Measurements on CdCr2S4 (spinel, Fd-3m) find a saturation moment per atom of 0.793 μB (single crystal, 4.2 K, vapor transport grown). Calculations on CdCr2S4 thiospinel (-1% (001) biaxial strain) with DFT (r2SCAN) yield a total magnetic moment per atom of 0.9 μ_B/atom.
Calculations on Co3Mn4O6F6 (space group I-43m, no. 217) with DFT (r2SCAN) yield a total magnetic moment per atom of 0.4 μ_B/atom.
With DFT (PBEsol), we obtain for TaNbCo4 (space group F-43m, no. 216) (FM ordering) (remark: doubtful) a total magnetic moment per atom of 0.1 μ_B/atom.
Calculations on layered LiNiO2 (space group R-3m, no. 166) (at 5 gigapascals) with DFT (PBE) yield a total magnetic moment per atom of 0.2 μ_B/atom.
Calculations on VSnS4 (space group P3m1) with hybrid DFT (HSE06) yield a total magnetic moment per atom of 0.2 μ_B/atom.
Calculations on Ti3Mn3InP (space group Amm2) with DFT (PBEsol) yield a total magnetic moment per atom of 0.1 μ_B/atom.
As measured, unstrained MnB2 (AlB2 type, P6/mmm) has a saturation moment per atom of 0.0633 μB. Calculations on MnB2 (space group P6/mmm, no. 191) (biaxially strained by +2.25% in the (0001) plane, cell otherwise fixed) with DFT (PBEsol) yield a total magnetic moment per atom of 0.0 μ_B/atom.
In experiments on LaMnSi2 (Cmcm), the saturation moment per atom is 0.45 μB (powder, 4.2 K, magnetisation extrapolated to infinite field). Calculations on LaMnSi2 (space group Cmcm, no. 63) with DFT (PBEsol) yield a total magnetic moment per atom of 0.5 μ_B/atom.